## Ca2Ge [Pnma], (001) plane strained biaxially by -1.5%
r²SCAN results
V/N: 27.3 Å3/atom
expt.: unstrained Ca2Ge (P63mc): volume = 31.39 Å³/atom (diffraction)

## wurtzite MgTe [P63mc], +2% biaxial strain in the (0001) plane
GGA-PBE results
static dielectric constant κ: 8.2
expt.: unstrained MgTe (β, wurtzite, P63mc): static permittivity = 6.1

## ZnSnO3 [R3m]
PET-MAD-S 1.6+D3(BJ) (machine-learned potential) results
V/N: 11.7 Å3/atom

## In3Te2S [P-3m1], (0001) plane strained biaxially by +1.5%
r²SCAN results
strain perpendicular to the (0001) plane: -1.817 %

## HgGa2S4 [Fmm2]
PET-MAD-S 1.6+D3(BJ) (machine-learned potential) results
ΔE vs. I-4 order: 16.38 meV/atom

## stishovite (SiO2) [P42/mnm], under uniaxial strain of +1.2% in the [110] direction
non-SCC DFTB (tight binding) results
V/N: 7.5 Å3/atom
expt.: unstrained SiO2 (P42/mnm): volume = 7.79 Å³/atom (diffraction)

## CdZnTe2 [R3m], [1-100]–[11-20] shear strain: +1.12%
revPBE+D3(BJ) results
conduction-band effective mass: 0.08 m_e

## ZnBi2SnO6 [R3]
GGA-PBE results
theoretical energy gap: 2.75 eV

## trigonal Se [P3221], +1.6% biaxial strain in the (10-10) plane
PET-OMat-S+D3(BJ) (machine-learned potential) results
remark: without LO-TO splitting
ω_max(Γ): 204 cm-1
expt.: unstrained Se (trigonal, P3121): highest zone-centre phonon = 237 cm⁻¹ (A1 Raman)

## La2Ru6SiGe3 [P-6m2], -3.6% biaxial strain in the (0001) plane
GGA-PBEsol results
lattice parameter a: 5.410 Å
lattice constant c: 7.705 Å
density ρ: 9.608 g/cc
mean distance to the closest neighbouring atom: 2.574 Å
shortest La nearest-neighbour distance: 3.124 Å
longest La bond length in the first coordination shell: 3.853 Å

## Al4TeSeS2 [P3m1]
PBE+D3(BJ) results
remark: without LO-TO splitting
ω_max(Γ): 469 cm-1

## VPtSe4 [P2/m], at 1 gigapascals
r2SCAN+rVV10 results
density of states within about 0.2 eV of the Fermi energy: 0.488 states/eV per atom
spin polarisation in the vicinity of the Fermi level: 51.61 %
maximum spin magnetic moment on a single atom: 1.571 μ_B

## ZrWC2 [P4/mmm]
PET-OMat-S (machine-learned potential) results
remark: without LO-TO splitting
ω_max(Γ): 630 cm-1

## Ga3PSb2 [P3m1], at 3 gigapascals
GGA-PBE results
V/N: 25.4 Å3/atom

## Sn3S4Se2 [Cm], (001) plane strained biaxially by -2.25%
HSE06@PBE results
theoretical Eg^dir: 1.614 eV

## CoSi2 [Cmce]
AM05 results
V/N: 12.1 Å3/atom
expt.: CoSi2 (Fm-3m): volume = 12.87 Å³/atom (diffraction)

## Ga2PAs [P3m1], +2.4% biaxial strain in the (0001) plane, other dimensions held
GFN1-xTB (tight binding) results
lowest optical phonon frequency at Γ (imaginary shown as negative): 60.68 cm-1

## HfTiTa2O8 [C222]
GGA-PBEsol results
remark: doubtful
density of states within about 0.4 eV of the Fermi energy: 0.428 states/eV per atom
spin polarisation in the vicinity of the Fermi level: 62.82 %

## epsilon-FeSi-type NiSi, under uniaxial strain of -1% in the [001] direction
vdW-DF-cx results
density of states within about 0.2 eV of the Fermi energy: 0.330 states/eV per atom

## Ta3VO10 [Pm], (001) plane strained biaxially by +2%
GGA-PBE results
remark: doubtful
hole effective mass (harmonic mean over directions): 2.969 m_e

## Mg3ZnSn2O8 [R-3m], under uniaxial strain of +1.6% in the [0001] direction
GGA-PBEsol results
conduction-band effective mass: 0.24 m_e

## CaAl2ZrO6 [P4/mmm]
MACE-MPA-0 (machine-learned potential) results
formation enthalpy: -3.03 eV/atom

## Rb3Bi2 [C2/c], on the lattice of Cs3Bi2
GGA-PBEsol results
density of states within about 0.2 eV of the Fermi energy: 1.005 states/eV per atom

## TiNbCo6 [P4/mmm], +1.5% biaxial strain in the (001) plane
GGA-PBEsol results
theoretical energy gap: 0.00 eV